Computed values

LDA predicts that cubic O3PbTi in No. 221 (input space group Pmmm, No. 47) has a volume of 12 Å³ per atom. Experimentally, O3PbTi (P4mm) has a volume of 12.62 Å³/atom (298 K, diffraction).